1. Al8P3As5 (Pm), -3.6% uniaxial strain along [001]: GGA-PBEsol (remark: without LO-TO splitting) top optical phonon 450 cm⁻¹
2. PtVTi2 (Fm-3m, No. 225): GGA-PBEsol (remark: without LO-TO splitting) top optical phonon 261 cm⁻¹
3. NiVRbO6 (Imma, No. 74): PET-OMat-S (machine-learned potential) (remark: without LO-TO splitting) top optical phonon 727 cm⁻¹
4. cubic Sn3Y, ε_[111] = -3.6%, uniaxial: r2SCAN meta-GGA (remark: without LO-TO splitting) top optical phonon 163 cm⁻¹
5. cubic perovskite TiSrO3, [111] axis strained by +1.5%, remaining dimensions unchanged: rev-vdW-DF2 (remark: without LO-TO splitting) top optical phonon 500 cm⁻¹ [expt.: unstrained TiSrO3 (cubic perovskite, Pm-3m): highest zone-centre phonon 544 cm⁻¹ (single crystal, 300 K, infrared ellipsometry)]
6. In2GaSc3N6 (Cm): PET-MAD-S 1.6 (machine-learned potential) (remark: without LO-TO splitting) top optical phonon 670 cm⁻¹
7. Li5SbO5 (C2/m, No. 12): DFT-LDA (remark: without LO-TO splitting) top optical phonon 679 cm⁻¹
8. ordered Hf0.5Ti0.5O2 (I-4m2, No. 119), external pressure of 20 GPa: DFT-LDA (remark: without LO-TO splitting) top optical phonon 788 cm⁻¹
9. ZnSe (P4/nmm), -1.5% biaxial strain in the (001) plane: PBEsol+D3(BJ)-ATM (remark: without LO-TO splitting) top optical phonon 253 cm⁻¹ [expt.: unstrained ZnSe (zinc blende, F-43m): highest zone-centre phonon 205 cm⁻¹ (powder, 300 K, Raman scattering)]
10. ordered Sc0.5Ga0.25Al0.25N (P3m1, No. 156), external pressure of 3 GPa: GGA-PBE (remark: without LO-TO splitting) top optical phonon 735 cm⁻¹
11. HfSiO4 (P-6m2), +2% biaxial strain in the (10-10) plane: r2SCAN meta-GGA (remark: without LO-TO splitting) top optical phonon 1158 cm⁻¹ [expt.: unstrained HfSiO4 (I41/amd): highest zone-centre phonon 1022 cm⁻¹ (powder, Raman spectroscopy)]
12. Al4Sb3N (P-43m, No. 215), in the Ga4Sb3N lattice: GGA-PBEsol (remark: without LO-TO splitting) top optical phonon 467 cm⁻¹
13. In5AsSb4 (R3m): PET-OMAD-S (machine-learned potential) (remark: without LO-TO splitting) top optical phonon 204 cm⁻¹
14. LuGaO3 (Imm2, No. 44): MACE-MPA-0 (machine-learned potential) (remark: without LO-TO splitting) top optical phonon 723 cm⁻¹
15. ZnNi2Re (Pmmm, No. 47): PET-OMat-S (machine-learned potential) (remark: without LO-TO splitting) top optical phonon 254 cm⁻¹
16. ordered GeSe0.5Te0.5 (R-3m, No. 166): GGA-PBEsol (remark: without LO-TO splitting) top optical phonon 171 cm⁻¹